Simulation summary

crystal	space group	case	theory	remark	highest optical phonon frequency at Γ [cm⁻¹]	experimental value
Ga2 Pb1 Te4	Cccm	-	HSE06 hybrid DFT	without LO-TO splitting	237	-
Ba1 In1 Zn3	I4mm	-	DFT (PBEsol)	without LO-TO splitting	159	-
La1 O2 Rb1	P6_3/mmc	-	r2SCAN meta-GGA	without LO-TO splitting	438	-
Fe3Ge	Pm-3m	-	SevenNet-0 (machine-learned potential)	without LO-TO splitting	209	-
Al4 Ga1 In1 Sb6	P3m1	-	DFT (PBEsol)	without LO-TO splitting	322	-
Li1 Pd1 Rh1 Zn1	F-43m	-	HSE06 hybrid DFT	without LO-TO splitting	407	-
palmierite-type Ba3Nb2O8	R-3m	-2% isotropic strain within the (10-10) plane	r2SCAN meta-GGA	without LO-TO splitting	873	-
Bi2 Hg3 I2	P-1	-	rVV10	doubtful: it relaxed to a cell whose proportions differ from the given one's by over 8%; without LO-TO splitting	143	-
Mg2Cd3S5	R3m	-	r2SCAN meta-GGA	without LO-TO splitting	393	-
Ag1 Li1 Se3 Si1 Te1 Zn1	P1	-	r2SCAN meta-GGA	without LO-TO splitting	414	-
Ag1 O4 P1 Zn1	I-4	-	DFT (PBEsol)	without LO-TO splitting	989	-
Mn1 O1	P6_3mc	keeping the CdO lattice	MACE-MPA-0 (machine-learned potential)	without LO-TO splitting	281	unstrained Mn1 O1 (rhombohedrally distorted rock salt, type-II antiferromagnetic, Fm-3m): highest zone-centre phonon = 293.6 cm⁻¹ (single crystal, 4.3 K, inelastic neutron scattering)
Hg3 Mg1 S4	I-42m	-	r2SCAN meta-GGA	without LO-TO splitting	337	-
Ba1 Eu4 Y1	P4/mmm	-	r2SCAN meta-GGA	doubtful: it relaxed to a cell whose proportions differ from the given one's by over 8%; without LO-TO splitting	106	-
Co1 O3 Sn1	R-3	-	DFT (PBEsol)	without LO-TO splitting	572	-
Ba3LaY3O9	R3	-	DFT (PBEsol)	without LO-TO splitting	634	-